{"compound": "K3B2Nb3O12", "space_group": "P31m", "system": "+1.6% biaxial strain in the (0001) plane", "method": "PBE0@PBE", "calculated band gap [eV]": 4.74}
{"compound": "MgZnO2", "space_group": "P3m1, no. 156", "method": "SevenNet-0 (machine-learned potential)", "volume [Å³ per atom]": 12.3}
{"compound": "Ba2YTaF12", "space_group": "C222", "system": "+2% uniaxial strain along [010]", "method": "AM05", "remark": "doubtful", "mean electron effective mass [electron masses]": 7.39}
{"compound": "rhombohedral BiAlO3", "system": "optimized under 2.5 GPa with P1 as input", "method": "DFT-PBE", "calculated smallest direct gap [eV]": 2.994}
{"compound": "HgMnSSe", "space_group": "Cm, no. 8", "method": "DFT-PBEsol", "lattice constant a [Å]": 6.991, "lattice constant b [Å]": 4.131, "lattice constant c [Å]": 6.749, "density [g/cm³]": 6.247, "mean distance to the nearest neighbour [Å]": 2.419, "β of the conventional cell [°]": 91.00}
{"compound": "PtZrSSe3", "system": "sheet, +1.5% biaxial strain in its plane", "method": "DFT-PBEsol", "remark": "doubtful", "electron affinity [eV]": 4.85}
{"compound": "α-NiS", "method": "DFT-r2SCAN", "remark": "without LO-TO splitting", "highest zone-center phonon frequency [cm⁻¹]": 295, "experiment": "NiS (R3m): highest zone-centre phonon = 370 cm⁻¹ (Raman)"}
{"compound": "GeZrO3", "space_group": "Pm-3m, no. 221", "system": "keeping the SnZrO3 lattice", "method": "RPBE", "shear modulus (Hill average) [GPa]": 54.98, "Young's modulus (Hill average) [GPa]": 143.4, "elastic constant C11 [GPa]": 233.0, "elastic constant C12 [GPa]": 66.63, "elastic constant C44 [GPa]": 41.43}
{"compound": "Zr4SiO10", "space_group": "R-3m, no. 166", "method": "SevenNet-l3i5 (machine-learned potential)", "formation energy [eV per atom]": -2.92}
{"compound": "Fe2Co3Cu3", "space_group": "P4mm, no. 99", "method": "DFT (LDA)", "remark": "doubtful: it includes the strain energy of another functional's geometry", "formation energy [eV per atom]": 0.16}
{"compound": "GeSb2S4", "space_group": "I-4m2, no. 119", "method": "SevenNet-l3i5 (machine-learned potential)", "lowest optical phonon at the zone centre (negative if imaginary) [cm⁻¹]": -174.0}
{"compound": "NbW2MoS8", "space_group": "P3m1, no. 156", "system": "external pressure of 4 GPa", "method": "PBE+D3(BJ)", "calculated band gap [eV]": 0.00}
{"compound": "In4SbBi3", "space_group": "Amm2, no. 38", "method": "DFT-PBE", "density of states within about 0.2 eV of the Fermi level [states/eV per atom]": 0.284}
{"compound": "WMo", "space_group": "Cmmm, no. 65", "system": "-4.5% biaxial (001) strain at constant perpendicular cell length", "method": "EAM (force field)", "remark": "without LO-TO splitting", "highest zone-center phonon frequency [cm⁻¹]": 293}
{"compound": "LaYAl2O6", "space_group": "R32", "method": "WC", "calculated smallest direct gap [eV]": 4.604}
{"compound": "InAl5N5P", "space_group": "P3m1, no. 156", "method": "DFT (LDA)", "volume [Å³ per atom]": 12.3}
{"compound": "HgZnTe2", "space_group": "R3m", "system": "+1% biaxial strain in the (11-20) plane", "method": "DFT-PBEsol", "lattice constant c [Å]": 44.18, "density [g/cm³]": 6.850, "mean distance to the nearest neighbour [Å]": 2.707, "shortest distance from Hg to its first shell of neighbours [Å]": 2.792, "longest distance from Hg to its first shell of neighbours [Å]": 2.815, "strain normal to the (11-20) plane [%]": -0.850}
{"compound": "Bi3SbTe6", "space_group": "R-3m, no. 166", "method": "PBE0@PBE", "calculated smallest direct gap [eV]": 0.931}
{"compound": "Heusler Co2FeIn", "space_group": "Fm-3m", "method": "DFT-PBE", "remark": "doubtful", "density of states within about 0.2 eV of the Fermi level [states/eV per atom]": 0.371, "spin polarisation near the Fermi level [%]": 12.81}
{"compound": "D022 VPd3", "space_group": "I4/mmm", "system": "+2.4% biaxial strain in the (001) plane, other dimensions held", "method": "MEAM (force field)", "energy relative to the unstrained cell [meV/atom]": 21.27, "mean in-plane stress, positive in tension [GPa]": 9.203}
{"compound": "zincblende GaN", "space_group": "F-43m, no. 216", "method": "PBEsol+D3", "volume [Å³ per atom]": 11.7, "experiment": "GaN (P63mc): volume = 11.52 Å³/atom (diffraction)"}
{"compound": "YAlO3", "space_group": "R3m, no. 160", "method": "HSE06@PBE", "calculated band gap [eV]": 3.55}
{"compound": "In2Ga2Se3Te", "space_group": "P3m1, no. 156", "method": "DFT (LDA)", "volume [Å³ per atom]": 27.6}
{"compound": "NiCo2Al6", "space_group": "P4/mmm, no. 123", "system": "external pressure of 4 GPa", "method": "DFT-PBEsol", "calculated band gap [eV]": 0.00}